Calculated properties

We ran GFN1-xTB (tight binding) on Ge7Sn (#156) (+2% biaxial strain in the (0001) plane) and found that its cell volume per atom is 25.8 Å3/atom.
When EuPtAlGa2 (#44) is calculated with MACE-MPA-0 (machine-learned potential), the cell volume per atom is 20.2 Å3/atom.
We ran MACE-MPA-0 (machine-learned potential) on Hf2Ag (#139) and found that its cell volume per atom is 20.6 Å3/atom.
As measured, CaCl2 (Pnnm) at ambient pressure has a volume of 28.09 Å³/atom (diffraction). We ran DFT (r2SCAN) on rutile-type CaCl2 (at 1.5 GPa) and found that its cell volume per atom is 27.5 Å3/atom.